Calculated properties

rVV10+U gives Mn2OSe [P-4m2] (-1% isotropic strain within the (001) plane) a total magnetic moment per atom of 0.00 μB per atom.
HSE06 gives orthorhombic lanthanum scandium oxide [Pnma] (+1.5% strain applied along the [100] axis) a calculated minimum direct band gap of 5.859 eV. Experiment gives unstrained LaScO3 (Pnma) a band gap of 6.0 eV (onset of optical conductivity).
PET-MAD-S 1.6 (machine-learned potential) predicts that Cu4RbTe3 [P4/mmm] has a K0 of 38 GPa.
PBEsol predicts that Ba2LaCu2BiO7 [Pmm2] has a theoretical density of 7.412 g/cm³, an avg. NN distance rNN of 2.201 Å, a unit cell dimension a of 3.863 Å, a cell parameter along the c axis of 3.904 Å and a mean bond length between the Bi site and its 4 nearest neighbours of 2.260 Å.
PBE+D2 predicts that InGaSe2 [R3m] (remark: doubtful: it includes the strain energy of another functional's geometry) has a ΔEf of -0.42 eV per atom.
PBE predicts that hcp cobalt metal has a total magnetic moment per atom of 1.56 μB per atom. Experimentally, it has a saturation moment per atom of 1.72 μB (bulk).
PW91 predicts that AlZnScO4 [R3m] (-1.2% isotropic strain within the (0001) plane) has a CBM effective mass of 0.42 m_e.
PBE predicts that a two-dimensional crystal of GeBi2Se2Te2 (uniaxial strain εyy = -2%, y in-plane and ⊥ shortest lattice vector) has a ΔE vs. the undeformed cell of 2.058 meV atom⁻¹ and a uniaxial membrane stress (negative in compression) of -1.469 N/m.